Calculated properties

crystal & space group & system & functional & remark & result & expt. \\
\hline
LaFe$_{4}$Si$_{2}$ & Pnnm, #58 & - & PBE & - & volume 15.1 Å³ per atom & - \\
CaFeOS & Cmc2$_{1}$, #36 & under an applied pressure of 8 GPa & revTPSS & - & net magnetic moment 0.00 μB per atom & - \\
CdZn$_{4}$S$_{5}$ & I$\bar{4}$m2, #119 & - & PBE+D3 & doubtful: it includes the strain energy of another functional's geometry & formation energy -0.86 eV per atom & - \\
CrNbSe$_{4}$ & P$\bar{6}$m2, #187 & - & rVV10 & doubtful; without LO-TO splitting & highest zone-center phonon frequency 343 cm⁻¹ & - \\
Ga$_{2}$AlP$_{3}$ & I$\bar{4}$m2, #119 & at the lattice parameters of Ga$_{2}$AlAs$_{3}$ & PBEsol & - & elastic constant C33 93.80 GPa; elastic constant C44 53.94 GPa & - \\
WMo$_{3}$Te$_{8}$ & P$\bar{6}$m2, #187 & +3% uniaxial deformation along [0001] & rSCAN & - & hole mass (harmonic mean over directions) 0.646 m_e & - \\
Ba$_{2}$ZnTeO$_{6}$ & Fm$\bar{3}$m, #225 & -2% biaxial strain parallel to (001) & PET-OMAD-S (machine-learned potential) & without LO-TO splitting & highest zone-center phonon frequency 689 cm⁻¹ & - \\
SnPtS$_{2}$Te$_{2}$ & P2/m, #10 & +1.5% equibiaxial strain in (001), other strain components zero & PBEsol & - & density of states within about 0.2 eV of the Fermi level 0.224 states/eV per atom; energy relative to the unstrained cell 2.852 meV/atom; mean in-plane stress, positive in tension 1.384 GPa & - \\
Co$_{3}$PtSi$_{4}$ & R3, #146 & - & r²SCAN & doubtful: it includes the strain energy of another functional's geometry & formation energy -0.41 eV per atom & - \\
Na$_{3}$LiBr$_{4}$ & P$\bar{4}$3m, #215 & - & PBEsol & doubtful & hole mass (harmonic mean over directions) 1.767 m_e & - \\
YInAl$_{2}$O$_{6}$ & P$\bar{3}$m1, #164 & - & PBEsol & - & volume 11.3 Å³ per atom & - \\
SnGeS$_{4}$ & - & 2D sheet & SCAN & doubtful: it includes the strain energy of another functional's geometry & formation energy -0.31 eV per atom & - \\
LiGaSe2 & R3m & +1.2% shear strain between [1-100] and [0001] & PET-OMAD-S (machine-learned potential) & without LO-TO splitting & highest zone-center phonon frequency 433 cm⁻¹ & - \\
Ba2NF & P-3m1 & - & CHGNet 0.3.0 (machine-learned potential) & - & volume 23.8 Å³ per atom & - \\
InGaSe2 & - & sheet, +1.6% uniaxial strain in its plane, at right angles to a shortest lattice vector & PBE & doubtful & ionization potential 5.82 eV & - \\
orthorhombic WMnO4 & Cmmm, No. 65 & spins ferromagnetic & revPBE & - & density of states within about 0.4 eV of the Fermi level 0.294 states/eV per atom; spin polarisation near the Fermi level 45.08 %; largest spin moment on one atom 4.011 μB & WMnO4 (P2/c): ordered moment = 4.6 μB (for Mn, at a low temperature, by neutron powder diffraction, on a polycrystal) \\
rock-salt ScS & Fm-3m & - & WC & - & bulk modulus 115 GPa & - \\
In$_{4}$GaSbAs$_{4}$ & I$\bar{4}$m2, #119 & - & PET-OMAD-S (machine-learned potential) & - & volume 28.3 Å³ per atom & - \\
Au$_{3}$CuSn$_{4}$ & P2/m, #10 & -1.6% biaxial strain parallel to (010) & r²SCAN & - & density of states within about 0.2 eV of the Fermi level 0.314 states/eV per atom; energy relative to the unstrained cell 4.516 meV/atom; mean in-plane stress, positive in tension -2.080 GPa & - \\
Sr$_{2}$PbTiO$_{6}$ & P4mm, #99 & [110]–[001] shear strain: +4.5% & HSE06 & - & calculated smallest direct gap 2.518 eV & - \\
Pd$_{8}$In$_{3}$Sn & P$\bar{6}$m2, #187 & under an applied pressure of 4 GPa & PBE & - & density of states within about 0.4 eV of the Fermi level 0.387 states/eV per atom & - \\
ZnAlPS & R3m, #160 & - & LDA & - & formation energy -0.77 eV per atom & - \\
NbP & P$\bar{6}$m2, #187 & - & PBE & - & formation energy -1.03 eV per atom & - \\
IrCo2 & P3m1 & -2% biaxial strain in the (0001) plane & PBE & - & net magnetic moment 0.00 μB per atom & - \\